First-principles data

Formula	Symmetry	Case	measured	Method	Computed minimum direct energy gap [eV]
orthorhombic GeO2Pb	#62	on the lattice of CdGeO2	-	HSE06@PBE	1.987
orthorhombic B7InN8	#35	at 4 GPa	-	GFN1-xTB (tight binding)	2.498
trigonal AlGa2N3	#156	P3m1 order with 33% unlike pairs	AlGa2N3 (alloy, P63mc): band gap = 4.09 eV (film, photoluminescence peak)	WC	2.408
trigonal MgSe6Sn2Zn3	#157	-	-	LDA	0.641